Calculated properties

At the SevenNet-0 (machine-learned potential) level, Ga5Al2As3Sb4 [R3m] (remark: without LO-TO splitting) shows a highest zone-center phonon of 315 cm⁻¹.
According to HSE, Zr2MnIr2RuAl2 [P-4m2] (remark: doubtful; without LO-TO splitting) has a highest zone-center phonon of 336 cm⁻¹.
According to r²SCAN, PtS [P42/mmc] (-1.5% biaxial strain in the (001) plane) (remark: without LO-TO splitting) has a highest zone-center phonon of 475 cm⁻¹.
At the MACE-MPA-0 (machine-learned potential) level, Mo3Cr5 [P4/mmm] (remark: without LO-TO splitting) shows a highest zone-center phonon of 294 cm⁻¹.
According to MACE-MPA-0 (machine-learned potential), Ti2PtNiGe2 [R3m] (remark: without LO-TO splitting) has a highest zone-center phonon of 252 cm⁻¹.
According to GFN1-xTB (tight binding), Si (silicon) [C2/m] (biaxially strained by +1.2% in the (010) plane) (remark: without LO-TO splitting) has a highest zone-center phonon of 448 cm⁻¹. Measurements on unstrained Si (Fd-3m) find a highest zone-centre phonon of 520.9 cm⁻¹ (Raman).
According to EAM (force field), Fe3Co3Pt2 [Fmmm] (remark: without LO-TO splitting) has a highest zone-center phonon of 273 cm⁻¹.
According to MACE-MPA-0 (machine-learned potential), Ta2MoCo9 [R3m] (remark: without LO-TO splitting) has a highest zone-center phonon of 271 cm⁻¹.
At the MACE-MPA-0 (machine-learned potential) level, Sr2HfNbSe6 [P4/mmm] (remark: without LO-TO splitting) shows a highest zone-center phonon of 237 cm⁻¹.
At the SevenNet-0 (machine-learned potential) level, RuCrP2 [Pmc21] (remark: without LO-TO splitting) shows a highest zone-center phonon of 356 cm⁻¹.
According to MACE-MPA-0 (machine-learned potential), Ni3AgCu2Sn2 [R3m] (remark: without LO-TO splitting) has a highest zone-center phonon of 199 cm⁻¹.
At the GGA-PBEsol level, SrCu3Ge4O12 [Im-3] (remark: without LO-TO splitting) shows a highest zone-center phonon of 665 cm⁻¹.
At the PET-MAD-S 1.6 (machine-learned potential) level, GaB2P3 [Imm2] (remark: without LO-TO splitting) shows a highest zone-center phonon of 728 cm⁻¹.
At the BEEF-vdW level, LiAc2OsSe6 [Fm-3m] (remark: without LO-TO splitting) shows a highest zone-center phonon of 254 cm⁻¹.
According to SevenNet-l3i5 (machine-learned potential), ZnTaNi2 [P4/mmm] (remark: without LO-TO splitting) has a highest zone-center phonon of 220 cm⁻¹.
According to PET-MAD-S 1.6 (machine-learned potential), BaAs [P-6m2] (remark: without LO-TO splitting) has a highest zone-center phonon of 191 cm⁻¹.
At the MACE-MPA-0 (machine-learned potential) level, CeCu2Si2 [I4/mmm] (at 12 GPa) (remark: without LO-TO splitting) shows a highest zone-center phonon of 486 cm⁻¹.
At the GGA-PBEsol level, PtGe4S3Te2 [I4mm] (remark: without LO-TO splitting) shows a highest zone-center phonon of 298 cm⁻¹.
At the PET-MAD-S 1.6 (machine-learned potential) level, LiIn2BiSe2 [I-4m2] (remark: without LO-TO splitting) shows a highest zone-center phonon of 329 cm⁻¹.
According to GGA-PBEsol, SbAlAs2 [P3m1] (remark: without LO-TO splitting) has a highest zone-center phonon of 379 cm⁻¹.
According to optB88-vdW, B2 RuGa [Pm-3m] (-0.75% biaxial strain in the (001) plane) (remark: without LO-TO splitting) has a highest zone-center phonon of 218 cm⁻¹.
At the SevenNet-0 (machine-learned potential) level, CsScMgF6 [P312] (remark: without LO-TO splitting) shows a highest zone-center phonon of 472 cm⁻¹.
According to GGA-PBEsol, Ti2CrZn [P4/mmm] (remark: without LO-TO splitting) has a highest zone-center phonon of 298 cm⁻¹.
According to MACE-MPA-0 (machine-learned potential), Cd3Be2SSe4 [R3m] (remark: without LO-TO splitting) has a highest zone-center phonon of 530 cm⁻¹.